Calculated properties

When Mn3AlB6O15 (R3) is calculated with r2SCAN, the largest spin moment on one atom is 3.810 μB. When monoclinic ordered In0.75Ga0.25P (Cm) is calculated with AM05 (remark: doubtful: it includes the strain energy of another functional's geometry), the energy of formation is -0.2 eV/atom. We ran LDA on zinc-blende GaSb (F-43m) and found that its lattice constant a is 6.056 Å, its density is 5.726 g/cm³, its mean distance to the nearest neighbour is 2.622 Å, its shortest distance from Ga to its first shell of neighbours is 2.622 Å and its longest distance from Ga to its first shell of neighbours is 2.622 Å. In the lab, it shows a = 6.095 Å (sphalerite, 298 K) and a density of 5.61 g/cm³ (cubic). When cubic CuRh2O4 is calculated with AM05 (remark: doubtful), the density of states within about 0.4 eV of the Fermi level is 0.656 states/eV per atom and the spin polarisation near the Fermi level is -16.12 %. We ran PBEsol on K2SnWO6 (P4/mmm) and found that its density of states within about 0.2 eV of the Fermi level is 0.084 states/eV per atom. We ran PBEsol on tetragonal YAlO3 (I4/mcm) and found that its calculated band gap is 3.6 eV. We ran PET-MAD-S 1.6 (machine-learned potential) on AlHfN2F (P-6m2) and found that its shear modulus (Hill average) is 69.84 GPa, its Young's modulus (Hill average) is 186.8 GPa, its elastic constant C11 is 283.7 GPa, its elastic constant C12 is 173.8 GPa, its elastic constant C13 is 50.02 GPa and its elastic constant C33 is 646.6 GPa. When tetragonal Pb3S2Te (I4/mmm) (under uniaxial strain of -1.5% in the [001] direction, other dimensions fixed) is calculated with PET-OMat-S (machine-learned potential), the energy relative to the unstrained cell is 2.510 meV/atom and the uniaxial stress, positive in tension is -1.831 GPa. When triclinic AgSnF6 (P-1) is calculated with PW91, the density of states within about 0.2 eV of the Fermi level is 0.605 states/eV per atom. We ran PBEsol on tetragonal Hf2CoCu (P4/mmm) and found that its volume is 16 Å³/atom. When Ge3Si (P3m1) (-4.5% biaxial strain in the (0001) plane) is calculated with PBE, the lattice constant a is 3.824 Å, the lattice constant c is 13.34 Å, the density is 4.838 g/cm³, the mean distance to the nearest neighbour is 2.381 Å, the shortest distance from Ge to its first shell of neighbours is 2.366 Å and the longest distance from Ge to its first shell of neighbours is 2.476 Å. When rhombohedral InGaO3 (R3c) (biaxially strained by +3% in the (0001) plane, cell otherwise fixed) is calculated with PBEsol, the mean electron mass is 0.14 m_e. When rhombohedral ordered Cd0.2Zn0.8S (R3m) (under uniaxial strain of +2% in the [0001] direction, other dimensions fixed) is calculated with PBEsol, the hole mass (harmonic mean over directions) is 0.507 m_e, the energy relative to the unstrained cell is 3.123 meV/atom and the uniaxial stress, positive in tension is 2.722 GPa. We ran MACE-MPA-0 (machine-learned potential) on TaSiC2 (P63mc) and found that its shear modulus (Hill average) is 55.70 GPa, its Young's modulus (Hill average) is 150.0 GPa, its elastic constant C11 is 267.4 GPa, its elastic constant C12 is 115.4 GPa, its elastic constant C13 is 117.6 GPa and its elastic constant C33 is 234.7 GPa. We ran PBEsol on tetragonal Cs2InBiCl6 (P4/mmm) (remark: doubtful) and found that its density of states within about 0.2 eV of the Fermi level is 0.165 states/eV per atom. We ran PBE on monoclinic Li2ZrO3 (C2/c) (+0.5% biaxial strain in the (001) plane) and found that its lattice constant a is 5.482 Å, its lattice constant b is 9.121 Å, its lattice constant c is 5.454 Å, its density is 4.052 g/cm³, its mean distance to the nearest neighbour is 2.084 Å and its shortest distance from Li to its first shell of neighbours is 2.057 Å. When Li2ZrO3 (C2/c) is measured, a = 5.422, b = 9.022, c = 5.419 Å (neutron powder diffraction, on the paper's own axes). When unstrained Li2ZrO3 (C2/c) is measured, the density is 4150 kg/m³ (298 K, theoretical density). When In3AlP4 (Cm) (-0.8% uniaxial strain along [001]) is calculated with HSE06@PBE, the calculated smallest direct gap is 1.836 eV. Experimentally, In3AlP4 (alloy, P63mc) has a band gap of 2.05 eV (nanostructure, 300 K, cathodoluminescence). When cubic PbMgFeH6 (F-43m) is calculated with SevenNet-0 (machine-learned potential), the volume is 9 Å³/atom. When tetragonal ordered Sn0.2Si0.8C (I-4m2) (applied [100]–[001] shear of +5.4%) is calculated with GFN1-xTB (tight binding), the calculated band gap is 1.7 eV. We ran r2SCAN+D3(BJ) on tetragonal TeBr2 (P42/mnm) (under 4 GPa pressure) and found that its mean electron mass is 0.23 m_e. We ran HSE06 on a sheet of SnZnSSe (+1% uniaxial strain in its plane, at right angles to a shortest lattice vector) (remark: doubtful) and found that its ionization energy is 5.2 eV. We ran PBEsol on orthorhombic Ti3TaAl8 (Imm2) and found that its longest distance from Ta to its first shell of neighbours is 3.018 Å. When alpha-quartz SiO2 is calculated with PBEsol, the lowest optical phonon at the zone centre (negative if imaginary) is 121.8 cm⁻¹ and the mean electronic relative permittivity is 2.482. Experiment gives SiO2 (P3221) an electronic permittivity of 2.4 (α-quartz). We ran PW91 on tetragonal AgCuIn (I4mm) and found that its density of states within about 0.2 eV of the Fermi level is 0.249 states/eV per atom and its mean Fermi velocity is 11.92 10⁵ m/s.